DFT results

Formula	Symmetry	System	experiment	Functional	Result
NiCr2O4	Fd-3m	-2.25% uniaxial strain along [001], other dimensions held	unstrained NiCr2O4 (Fddd): ordered moment 1.83 μB (for Ni, 2 K, neutron powder diffraction)	DFT (LDA)	density of states within about 0.4 eV of the Fermi level 0.606 states/eV per atom; spin polarisation near the Fermi level 81.77 %; largest spin moment on one atom 2.506 μB
Ga4NP3	P-4m2	[100], [001] shear strain component = +2.25%	-	DFT (PBE)	lowest optical phonon at the zone centre (negative if imaginary) 83.73 cm⁻¹
Ba2TiPbO6	P4/mmm	-	-	DFT (PBE)	shear modulus (Hill average) 77.94 GPa; Young's modulus (Hill average) 192.9 GPa; elastic constant C11 230.6 GPa; elastic constant C12 72.79 GPa; elastic constant C13 68.06 GPa; elastic constant C33 222.6 GPa
Ba2SbNbO6	P4/mmm	-	-	DFT (PBEsol)	energy of formation -2.55 eV/atom
chalcopyrite CuGaS2	-	-	density 4.35 g/cm³ (gallite, calculated from X-ray cell), a = 5.356, c = 10.43 Å (chalcopyrite)	DFT (PBE)	density 4.271 g/cm³; mean distance to the nearest neighbour 2.316 Å; lattice constant a 5.373 Å; lattice constant c 10.63 Å; mean distance from the S site to its 4 nearest neighbours 2.319 Å
Hf2Zr5N7	R-3m	(0001) biaxial strain, ε = -2.25%	-	DFT (LDA)	density of states within about 0.4 eV of the Fermi level 0.312 states/eV per atom
In3Ga2BN6	P3m1	-	-	DFT (PBE)	lattice constant a 3.321 Å; lattice constant c 16.30 Å; density 6.175 g/cm³; mean distance to the nearest neighbour 1.929 Å; shortest distance from B to its first shell of neighbours 1.482 Å; longest distance from B to its first shell of neighbours 1.482 Å
PbTiO2S	P4mm	-	-	DFT (PBEsol)	lowest optical phonon at the zone centre (negative if imaginary) 107.6 cm⁻¹; mean electronic relative permittivity 9.002; long-wavelength refractive index (mean over directions) 3.000
Pd2Ni3	I4/mmm	-	-	DFT (PBEsol)	density of states within about 0.2 eV of the Fermi level 1.630 states/eV per atom; spin polarisation near the Fermi level -72.31 %; largest spin moment on one atom 0.794 μB
TiNbAl6	C2/m	-	-	rev-vdW-DF2	volume 15.9 Å³/atom
Ba2CoMoO6	Fm-3m	-1% biaxial strain in the (001) plane	unstrained Ba2CoMoO6 (Fm-3m): ordered moment 2 μB (for Co, 4 K, neutron diffraction)	DFT (r2SCAN)	largest spin moment on one atom 2.686 μB; spin polarisation near the Fermi level -100 %
Au2O3I	R-3m	-	-	SevenNet-l3i5 (machine-learned potential)	energy of formation 0.04 eV/atom